Computed values

We ran LDA on CdSnSe₂ (space group P-6m2) (under 1.5 GPa) and found that its DOS near EF (about ±0.2 eV) is 0.288 states/eV per atom.

In the lab, ZrN (Fm-3m) shows a shear modulus of 153 GPa (rock salt, average shear modulus), a Young's modulus of 510 GPa (fcc), a C11 of 471 GPa (295 K, neutron scattering) and a C12 of 88 GPa (rock salt). When rock-salt zirconium nitride is calculated with PBEsol, the DOS near EF (about ±0.2 eV) is 0.325 states/eV per atom, the average Fermi velocity is 10.39 10⁵ m/s, the Voigt–Reuss–Hill shear modulus is 162.5 GPa, the VRH-averaged elastic modulus E is 406.1 GPa, the second-order elastic constant C11 is 589.5 GPa and the second-order elastic constant C12 is 110.2 GPa.

We ran PBEsol on CsCl-type cobalt aluminide (+1% (001) biaxial strain) and found that its DOS near EF (about ±0.2 eV) is 0.434 states/eV per atom, its average Fermi velocity is 2.806 10⁵ m/s, its strain energy per atom is 2.449 meV/atom and its average in-plane stress (tensile positive) is 3.267 GPa.

We ran r²SCAN+rVV10 on B2 MgAg (under 8 GPa) and found that its DOS near EF (about ±0.2 eV) is 0.246 states/eV per atom and its average Fermi velocity is 14.04 10⁵ m/s.

Measurements on Mo (Im-3m) find a product of resistivity and mean free path of 7.7 10⁻¹⁶ Ω m² (film, 295 K, by Fuchs' model, Fuchs-Sondheimer fit of resistivity against thickness). Measurements on Mo (Im-3m) at ambient pressure find a plasma energy of 7.5 eV. When molybdenum (space group Im-3m) (under 3 GPa) is calculated with PBE, the DOS near EF (about ±0.2 eV) is 0.631 states/eV per atom, the average Fermi velocity is 7.895 10⁵ m/s, the ħω_p (directional average) is 8.655 eV and the direction-averaged ρλ is 5.995 10⁻¹⁶ Ω m².

When WTiV₂Si₄ (space group Pmm2) (-1.5% (100) biaxial strain) is calculated with WC, the DOS near EF (about ±0.2 eV) is 0.469 states/eV per atom.

We ran LDA on FeNbTe₄ (space group P2/m) and found that its DOS near EF (about ±0.2 eV) is 0.694 states/eV per atom, its spin polarisation in the vicinity of the Fermi level is -22.92 % and its maximum spin magnetic moment on a single atom is 1.244 μB.

We ran PBE on MgSnH₃ (space group Cmcm) (under 2 GPa) and found that its DOS near EF (about ±0.2 eV) is 0.161 states/eV per atom.

When ZrNbN2 (space group P-6m2) (+1% biaxial strain in the (0001) plane, other dimensions held) is calculated with PBEsol, the DOS near EF (about ±0.2 eV) is 0.407 states/eV per atom, the average Fermi velocity is 4.192 10⁵ m/s, the strain energy per atom is 4.736 meV/atom and the average in-plane stress (tensile positive) is 6.872 GPa.

When NbCuBr₂F (space group P2/m) is calculated with AM05+U (remark: doubtful: a missing or small moment may come from starting with too little spin, or none), the DOS near EF (about ±0.2 eV) is 0.848 states/eV per atom.

We ran LDA (VWN) on HgIn (space group R-3m) (+1.2% (0001) biaxial strain) and found that its DOS near EF (about ±0.2 eV) is 0.446 states/eV per atom and its average Fermi velocity is 12.15 10⁵ m/s.

We ran PBE on TiMo₃C₄ (space group C2/m) (-1% (001) biaxial strain) and found that its DOS near EF (about ±0.2 eV) is 0.443 states/eV per atom.

We ran PBEsol on HfAu₂ (space group I4/mmm) and found that its DOS near EF (about ±0.2 eV) is 0.479 states/eV per atom and its average Fermi velocity is 3.038 10⁵ m/s.

We ran PBEsol on La2Ni2In (space group P4/mbm) (+1.12% shear strain between [100] and [001]) and found that its DOS near EF (about ±0.2 eV) is 0.653 states/eV per atom, its strain energy per atom is 0.347 meV/atom and its τ is 0.460 GPa.

We ran PBEsol on NbRu₂Co₃ (space group P3m1) and found that its DOS near EF (about ±0.2 eV) is 1.159 states/eV per atom, its spin polarisation in the vicinity of the Fermi level is -7.11 % and its maximum spin magnetic moment on a single atom is 1.255 μB.

When GeSi4C (space group P3m1) is calculated with vdW-DF-cx, the DOS near EF (about ±0.2 eV) is 0.138 states/eV per atom.

When indium monotelluride (space group Fm-3m) (under 4 GPa) is calculated with r²SCAN+D3(BJ), the DOS near EF (about ±0.2 eV) is 0.414 states/eV per atom.

When β′-NbRu (under 20 GPa) is calculated with PBE (remark: doubtful: the average over energy may be far from the value at the Fermi level itself, and can even change the other way), the DOS near EF (about ±0.2 eV) is 1.080 states/eV per atom.

We ran rev-vdW-DF2 on GeBiSbTe₄ (space group R3m) (-0.8% [1-100] uniaxial strain) (remark: doubtful) and found that its DOS near EF (about ±0.2 eV) is 0.175 states/eV per atom.

When MoRuN (space group I-4m2) (at 12 GPa) is calculated with r²SCAN+rVV10, the DOS near EF (about ±0.2 eV) is 0.767 states/eV per atom.

We ran PBEsol on SnC (space group P63/mmc) (remark: doubtful) and found that its DOS near EF (about ±0.2 eV) is 0.078 states/eV per atom.

When NiZnInP (space group P3m1) is calculated with LDA, the DOS near EF (about ±0.2 eV) is 0.410 states/eV per atom and the average Fermi velocity is 6.959 10⁵ m/s.

When HfZr3C4 (space group Pm-3m) (+1% uniaxial strain along [111]) is calculated with r2SCAN, the DOS near EF (about ±0.2 eV) is 0.106 states/eV per atom, the strain energy per atom is 1.624 meV/atom and the uniaxial stress σ (positive in tension) is 4.162 GPa.

When Ca2Pd2Ge (space group Fdd2) (+1% biaxial strain in the (100) plane) is calculated with PBEsol, the DOS near EF (about ±0.2 eV) is 0.347 states/eV per atom, the strain energy per atom is 1.079 meV/atom and the average in-plane stress (tensile positive) is 0.869 GPa.

When CaMnSi (P4/nmm) is measured, the ordered moment is 3.27 μB (powder, for Mn, neutron diffraction). We ran PBE on CaMnSi (space group P4/nmm) and found that its DOS near EF (about ±0.2 eV) is 0.728 states/eV per atom, its spin polarisation in the vicinity of the Fermi level is -14.14 % and its maximum spin magnetic moment on a single atom is 2.054 μB.

We ran LAK on HfTa2Si6 (space group C222) and found that its DOS near EF (about ±0.2 eV) is 0.190 states/eV per atom.

We ran PBE on MoAs (space group I41md) and found that its DOS near EF (about ±0.2 eV) is 0.687 states/eV per atom and its average Fermi velocity is 3.524 10⁵ m/s.

We ran LDA on Ni₄AgCuSn₂ (space group R-3m) (+1.6% (0001) biaxial strain) and found that its DOS near EF (about ±0.2 eV) is 0.592 states/eV per atom.

When Cu2MnSnS4 (I-42m) is measured, the ordered moment is 4.28 μB (for Mn, at 2 K, by neutron diffraction, on a single crystal). We ran PBEsol on stannite copper manganese tin sulfide (space group I-42m) and found that its DOS near EF (about ±0.2 eV) is 0.151 states/eV per atom, its spin polarisation in the vicinity of the Fermi level is 21.04 % and its maximum spin magnetic moment on a single atom is 3.988 μB.

We ran revPBE on In₃AsSb₂ (space group P3m1) (remark: doubtful) and found that its DOS near EF (about ±0.2 eV) is 0.032 states/eV per atom.

When TiNbRu₂ (space group P4/mmm) ([110]–[001] shear strain: +2.4%) is calculated with PBE+rVV10L, the DOS near EF (about ±0.2 eV) is 0.801 states/eV per atom and the average Fermi velocity is 3.261 10⁵ m/s.

We ran PBE on TiTaNbC3 (space group P3m1) (+0.75% biaxial strain in the (10-10) plane) and found that its DOS near EF (about ±0.2 eV) is 0.317 states/eV per atom.